DFT results

Formula; Space group; System; Theory; Result; lab value
La8 Sb5 Te1; I-4, No. 82; -; r2SCAN; "cell parameter a 9.703 angstrom; c-axis lattice parameter 9.732 angstrom"; -
ordered YTe0.5S0.5; R3m, No. 160; -; r2SCAN+rVV10; calculated band gap E_g 0.00 eV; -
Ti-Ni-Ga-Bi compound Ti2Ni2GaBi; I-42d, No. 122; -; HSE06; E_f -0.49 eV per atom; -
As3 Cu2 In8 Li2 P1 S8; Pm, No. 6; -; PET-OMat-S (machine-learned potential); V/N 24.5 Å^3/atom; -
Hf-W-Cr compound Hf2WCr3; R-3m, No. 166; zirconium substituting for hafnium (ZrHf), with 25% zirconium; optB86b-vdW; DOS within ~0.4 eV of E_F 0.716 states/eV per atom; -
Mo-Pt-Cu compound Mo3Pt2Cu3; P-4m2, No. 115; neutral copper-site vacancy (VCu) (next to 4 Cu, 4 Mo and 4 Pt), relative to the pure elements, supercell of 32 atoms; PBEsol; energy of formation 1.45 eV; -
Ac1 Br1 F1 I1; -; sulfur substituting for fluorine (SF) in a sheet, 1 of 9 replaced; SOGGA; "total spin moment per cell 1 Bohr magnetons; maximum atom-resolved spin moment 0.342 Bohr magnetons"; -
rutile (TiO2); -; -; SevenNet-l3i5 (machine-learned potential); "single-crystal elastic constant C44 101.4 GPa; Poisson's ratio from the Hill-averaged bulk and shear moduli 0.299; polycrystalline P-wave velocity 9.206 km/s; transverse sound velocity v_t of the polycrystalline aggregate 4.928 km/s; Θ_D (elastic) 743.6 K"; C44 125 GPa (rutile, single crystal, 293 K), Poisson's ratio 0.28 (rutile), longitudinal speed of sound 9.21 km/s (rutile), transverse speed of sound 5.14 km/s (Voigt-Reuss-Hill average of measured elastic constants), Debye temperature 760 K (rutile)